| Crystal | Symmetry | System | experiment | Method | Remark | Result |
|---|---|---|---|---|---|---|
| CoMgCl3I | P1, No. 1 | - | - | PBEsol | doubtful | mh* (harmonic average over directions) 9.333 m_e |
| In3Al2BP6 | P3m1 | - | - | OFR2 | - | heat of formation -0.25 eV per atom |
| InGa2PAs2 | P3m1, No. 156 | - | - | LDA | doubtful: it includes the strain energy of another functional's geometry | heat of formation -0.28 eV per atom |
| β-GaCo | - | at 5 GPa | GaCo (Pm-3m) at ambient pressure: volume 11.98 Å³/atom (diffraction) | WC | - | average volume per atom 11.4 Å³/atom |
| CdGa3 | Cmmm | -2% uniaxial strain along [010] | - | r2SCAN | doubtful | average band velocity magnitude at EF 12.65 10⁵ m/s; energy relative to the unstrained structure 1.289 meV/atom |
| calcium metavanadate (CaV2O6) | C2/m, No. 12 | -1.5% [010] uniaxial strain | - | PET-OMAD-S (machine-learned potential) | - | average volume per atom 14.9 Å³/atom |
| Sn3ZrS7Te | P3m1, No. 156 | -0.8% [1-100] uniaxial strain | - | HSE06 | - | density of states N(E) averaged over approximately EF ± 0.4 eV 0.122 states/eV per atom |
| W3SnSe8 | Imm2, No. 44 | - | - | r2SCAN+D3(BJ) | - | average volume per atom 22.1 Å³/atom |